AuBr3 (P21/c): theory against experiment

Volume
- calculated, r²SCAN+rVV10: 29.69 Å³/atom
- expt.: 30.66 Å³/atom (diffraction)